First-principles data

ordered Sn0.1Si0.4Ge0.5 (space group R3m, no. 160), [0001] axis strained by +1.6%, remaining dimensions unchanged
functional: GFN1-xTB (tight binding)
E(ε) − E(0): 2.482 meV per atom
axial stress under uniaxial loading (tensile positive): 2.027 GPa

stishovite (SiO2) (space group P42/mnm), at 6 GPa
functional: HSE06
computed electronic band gap: 7.5 eV
experimental value: SiO2 (P42/mnm) at ambient pressure: optical gap = 8.75 eV (single crystal, 290 K, optical absorption threshold)

In3PAs2 (space group P3m1, no. 156)
functional: GFN1-xTB (tight binding)
elastic constant C44: 13.78 GPa
ν_VRH: 0.373
Vickers hardness (empirical model): 2.407 GPa
polycrystalline longitudinal sound velocity: 3.860 km s⁻¹
isotropic aggregate VS: 1.737 km s⁻¹
Debye temperature from elastic wave velocities: 193.2 K

Ba2SnPbO6 (space group Fm-3m)
functional: MACE-MPA-0+D3(BJ) (machine-learned potential)
remark: without LO-TO splitting
ω_max(Γ): 699 cm-1

InGaAl2O6 (space group Cm, no. 8), (001) plane strained biaxially by +1%
functional: PBE
remark: doubtful
harmonic average of the effective mass of holes over crystal directions: 5.329 mₑ

sodium bismuth tetrafluoride (NaBiF4) (space group R-3m, no. 166)
functional: LDA
remark: without LO-TO splitting
ω_max(Γ): 443 cm-1

Mg2Cd2Zn3Se7 (space group R3m, no. 160)
functional: SevenNet-0+D3(BJ) (machine-learned potential)
GH: 15.48 GPa
aggregate Young's modulus Y (VRH): 42.40 GPa
elastic constant C11: 78.07 GPa
elastic constant C12: 42.32 GPa
elastic constant C13: 38.77 GPa
elastic constant C33: 92.01 GPa

TiNbN2 (space group P4/mmm)
functional: PBE
formation energy per atom: -1.3 eV/atom

BC2P (space group P2221, no. 17), -1.2% [100] uniaxial strain
functional: PBE
longest center-to-vertex distance in the C coordination polyhedron: 1.836 Å
mean lateral strain ε_lat: 0.217 %

ordered AlAs0.5Sb0.5 (space group R3m, no. 160), (0001) plane strained biaxially by +1.5%, remaining dimensions unchanged
functional: PBE+D3(BJ)
lowest zone-centre optic mode frequency (negative when imaginary): 60.49 cm-1

A15 Zr3Hg
functional: SevenNet-0 (machine-learned potential)
lowest zone-centre optic mode frequency (negative when imaginary): 51.18 cm-1

lanthanum lutetium oxide (LaLuO3) (space group P3m1, no. 156), (0001) plane strained biaxially by +2%
functional: HSE03
computed electronic band gap: 5.0 eV
experimental value: LaLuO3 (Pnma): optical gap = 5.6 eV (at an unstated temperature, on a single crystal)

K5CuSb2 (space group R-3m, no. 166), (0001) plane strained biaxially by +1.2%
functional: PBEsol0
computed lowest direct bandgap: 2.213 eV

Ti2CrCN2 (space group P-3m1), -2.25% biaxial strain in the (11-20) plane
functional: PET-OMat-S (machine-learned potential)
E(ε) − E(0): 16.13 meV per atom
⟨σ∥⟩ (tension positive): -12.53 GPa

WVS2Te2, atomically thin sheet, biaxial in-plane strain ε = -1.5%
functional: PBE
remark: doubtful
E_vac − EF: 4.5 eV

TaN (space group I41md), -1% biaxial strain in the (110) plane
functional: PET-OMat-S (machine-learned potential)
E(ε) − E(0): 4.870 meV per atom
⟨σ∥⟩ (tension positive): -7.091 GPa

alpha-molybdenum diboride
functional: PBE
density of states within about 0.2 eV of the Fermi energy: 0.486 states/eV per atom
mean Fermi velocity ⟨vF⟩: 6.561 10⁵ m/s

GeGaSbTe4, sheet
functional: PBE
density of states within about 0.2 eV of the Fermi energy: 0.379 states/eV per atom

YMoSe3 (space group P3m1), +1.5% uniaxial strain along [11-20], other dimensions held
functional: PBE+D3(BJ)
density of states within about 0.2 eV of the Fermi energy: 0.520 states/eV per atom
spin polarization near EF: -2.81 %
largest atomic spin magnetic moment: 1.136 Bohr magnetons
E(ε) − E(0): 1.227 meV per atom
axial stress under uniaxial loading (tensile positive): 0.883 GPa

HfSiO4 (space group P-421m), at 10 GPa
functional: PET-MAD-S 1.6 (machine-learned potential)
cell volume per atom: 10 Å³ per atom
experimental value: HfSiO4 (I41/amd) at ambient pressure: volume = 10.73 Å³/atom (diffraction)

chalcopyrite cadmium tin diphosphide
functional: HSE06
computed electronic band gap: 1.2 eV
experimental value: band gap = 1.15 eV (chalcopyrite)

LuBiAl2O6 (space group P4/mmm, no. 123), lattice fixed to that of LaBiAl2O6
functional: r2SCAN
CBM effective mass: 0.43 mₑ

FePb2TaO6 (space group Fm-3m), -2% uniaxial strain along [001]
functional: PBE
remark: not the ground state
largest atomic spin magnetic moment: 3.891 Bohr magnetons
E(ε) − E(0): 41.18 meV per atom
axial stress under uniaxial loading (tensile positive): -9.253 GPa
experimental value: unstrained FePb2TaO6 (alloy, R3m): ordered moment = 3.08 μB (for Fe, 10 K, neutron powder diffraction)

WO3 (space group Pbca), +2% uniaxial strain along [001], other dimensions held
functional: PET-OMat-S (machine-learned potential)
remark: doubtful
E(ε) − E(0): 4.959 meV per atom
axial stress under uniaxial loading (tensile positive): 4.805 GPa